Calculated properties

ordered Ga0.125Sc0.75Al0.125N (space group Pmm2, #25) was studied in PBE, where its volume equals 11.0 Å³ per atom.

cubic perovskite ZnRbF3 (space group Pm-3m, #221) (+1% biaxial strain in the (111) plane) was studied in PBE, where its volume equals 14.9 Å³ per atom. In the lab, unstrained ZnRbF3 (P63/mmc) shows a volume of 14.50 Å³/atom (diffraction).

Within PET-MAD-S 1.6 (machine-learned potential), ordered Al0.5Ga0.5P0.25Sb0.75 (space group Amm2, #38) (at 1 GPa) is found to have a volume of 26.4 Å³ per atom.

Within PET-MAD-S 1.6+D3(BJ) (machine-learned potential), InAlGa2O6 (space group R3) (+1% uniaxial strain along [1-100]) is found to have a volume of 10.0 Å³ per atom.

Within PET-OMat-S+D3(BJ) (machine-learned potential), Pb3ZrTi2O9 (space group Pmm2) is found to have a volume of 13.5 Å³ per atom.

TaNbSb2 (space group Pc) was studied in PET-OMat-S+D3(BJ) (machine-learned potential), where its volume equals 20.8 Å³ per atom.

Within SCAN, α-Sn is found to have a volume of 35.2 Å³ per atom. Measurements on Sn (Fd-3m) find a volume of 34.19 Å³/atom (diffraction).

Cd2BaO3 (space group Cmmm, #65) (at 2 GPa) was studied in MACE-MPA-0 (machine-learned potential), where its volume equals 18.2 Å³ per atom.

RhVHf2 (space group Cmmm, #65) was studied in PBEsol, where its volume equals 17.1 Å³ per atom.

beta-Si3N4 was studied in PBEsol, where its volume equals 10.6 Å³ per atom. In the lab, it shows a volume of 10.40 Å³/atom (295 K, diffraction).

Within MACE-MPA-0 (machine-learned potential), Au3In2 (space group P-3m1) (-1% biaxial strain in the (0001) plane) is found to have a volume of 21.9 Å³ per atom.

Within MS2, tetragonal TiBaO3 (space group P4mm, #99) is found to have a volume of 12.8 Å³ per atom. As measured, it has a volume of 12.86 Å³/atom (diffraction).